{"compound": "zinc-blende CdTe", "space_group": "F-43m", "method": "DFT-PBEsol", "elastic constant C33 [GPa]": 52.7, "elastic constant C44 [GPa]": 19.8, "elastic constant C66 [GPa]": 19.8, "expt.": "C44 = 20.2 GPa (at room temperature, on a single crystal)"}
{"compound": "Ti3GeC2", "space_group": "P63/mmc, hexagonal", "method": "r2SCAN+rVV10", "elastic constant C33 [GPa]": 358, "elastic constant C44 [GPa]": 143, "elastic constant C66 [GPa]": 142}
{"compound": "Lu2O3", "space_group": "Ia-3", "method": "PBE+D3", "elastic constant C33 [GPa]": 233, "elastic constant C44 [GPa]": 77.7, "elastic constant C66 [GPa]": 77.7}
{"compound": "L12 scandium trialuminide", "space_group": "Pm-3m, cubic", "method": "LAK", "elastic constant C33 [GPa]": 204, "elastic constant C44 [GPa]": 83.1, "elastic constant C66 [GPa]": 83.1}
{"compound": "gupeiite (triiron silicide)", "method": "DFT-PBE", "elastic constant C33 [GPa]": 292, "elastic constant C44 [GPa]": 146, "elastic constant C66 [GPa]": 146, "expt.": "C44 = 135.55 GPa (DO3)"}
{"compound": "yttrium gallium garnet (Y3Ga5O12)", "method": "DFT-PBEsol", "elastic constant C33 [GPa]": 274, "elastic constant C44 [GPa]": 88.2, "elastic constant C66 [GPa]": 88.2, "expt.": "C44 = 95.5 GPa (garnet)"}
{"compound": "PtAs2", "space_group": "Pa-3", "method": "vdW-DF-cx", "elastic constant C33 [GPa]": 318, "elastic constant C44 [GPa]": 72.6, "elastic constant C66 [GPa]": 72.6}
{"compound": "colquiriite-type LiSAF", "method": "vdW-DF2", "elastic constant C33 [GPa]": 96.1, "elastic constant C44 [GPa]": 42.9, "elastic constant C66 [GPa]": 31.1}
{"compound": "strontianite (strontium carbonate)", "method": "B3LYP", "elastic constant C33 [GPa]": 98.6, "elastic constant C44 [GPa]": 33.4, "elastic constant C66 [GPa]": 24.3}
{"compound": "bütschliite K2Ca(CO3)2", "method": "vdW-DF-cx", "elastic constant C33 [GPa]": 49.4, "elastic constant C44 [GPa]": 12.0, "elastic constant C66 [GPa]": 41.8}
{"compound": "galena (lead sulfide)", "method": "optB86b-vdW", "elastic constant C33 [GPa]": 143, "elastic constant C44 [GPa]": 19.1, "elastic constant C66 [GPa]": 19.1, "expt.": "C44 = 24.8 GPa (300 K)"}
{"compound": "sodium magnesium fluoride (NaMgF3)", "space_group": "Pnma, orthorhombic", "method": "DFT-HSE06", "elastic constant C33 [GPa]": 126, "elastic constant C44 [GPa]": 41.4, "elastic constant C66 [GPa]": 45.8}